Simulation summary

formula, space group, case, method, volume [Å³/atom], expt.
AgLaPt2Al2, P-3m1, -, r2SCAN, 19.3, -
Mo2Cu3Ni3, P-6m2, -, EAM (force field), 12.3, -
Ba4Sb2Sn2AsP, P-1, "superlattice, 2/2 stacking", optPBE-vdW, 39.2, -
MoPdCoNiGe2, P4mm, "superlattice, 2/2 stacking", r2SCAN, 13.5, -
BaSrMg2P2H2, P3m1, "superlattice, 1/1 stacking", PET-OMat-S (machine-learned potential), 20.4, -
ZrTaSiGe3, Pmm2, 2 + 2 superlattice, r2SCAN, 16.7, -
TiNbMoCu, Pmmm, "superlattice, 2/2 stacking", PET-OMat-S (machine-learned potential), 15.7, -
Co2HfSiGe, I4mm, 1 + 1 superlattice, MACE-MPA-0 (machine-learned potential), 14.0, -
RuBC, Pmm2, "superlattice, 1/1 stacking", MACE-MPA-0 (machine-learned potential), 8.6, -
IrSiP, Pmn21, -, r2SCAN, 15.2, -
Ag2AsPSe2, Pmn2_1, "superlattice, 2/2 stacking", PBEsol, 23.4, -
YSc2Pd3, P4/mmm, -, MACE-MPA-0 (machine-learned potential), 19.3, -
HfNbCr4, F-43m, -, HSE06, 14.0, -
Co2LiGe, Fm-3m, -, optPBE-vdW, 11.1, volume 11.41 Å³/atom (diffraction)
NbSeS, P3m1, "superlattice, 2/2 stacking", rev-vdW-DF2, 20.6, -
CrP, P63/mmc, -, HSE06, 11.8, CrP (Pnma): volume 12.47 Å³/atom (diffraction)
scheelite-type BaMoO4, -, -, PBEsol, 16.5, "volume 16.67 Å³/atom (298 K, diffraction)"
Heusler TiCo2Sn, Fm-3m, -, r2SCAN, 13.9, volume 13.96 Å³/atom (diffraction)
Mn6CoNi, P-6m2, "superlattice, 2/2 stacking", MACE-MPA-0 (machine-learned potential), 10.9, -
Hf2ZnN, Cmcm, -, PBEsol, 14.7, -
CoTeS, Pmn2_1, -, PBEsol, 17.1, -
CuCoO2 delafossite, -, -, r2SCAN, 9.8, volume 10.05 Å³/atom (diffraction)
Cu2AlInBr8, C2, 1 + 1 superlattice, PBEsol, 29.8, -
La2Au8InAg, P-4m2, 1 + 1 superlattice, PET-OMat-S (machine-learned potential), 21.3, -
Au4In4SnBi, P3m1, 1 + 1 superlattice, r2SCAN, 24.9, -
TaCoIr, Pmmm, 1 + 1 superlattice, PET-OMat-S (machine-learned potential), 14.3, -
ordered HgSe0.5S0.5, P-4m2, "superlattice, 1/1 stacking", PBEsol, 27.2, -
Ba2MgCu3P4, P-4m2, -, PBEsol, 18.5, -
BaPbZn2Sb2F2, P2_1/m, "superlattice, 2/2 stacking", PBEsol, 22.4, -
GdInO3, P-3m1, 2 + 2 superlattice, SevenNet-l3i5 (machine-learned potential), 13.6, "GdInO3 (P63cm): volume 14.27 Å³/atom (273 K, diffraction)"
ordered Ta3Al0.5Ga0.5, C2/m, "superlattice, 2/2 stacking", r2SCAN, 17.3, -
MgAlGaSe4, P222, "superlattice, 1/1 stacking", PBEsol, 24.9, -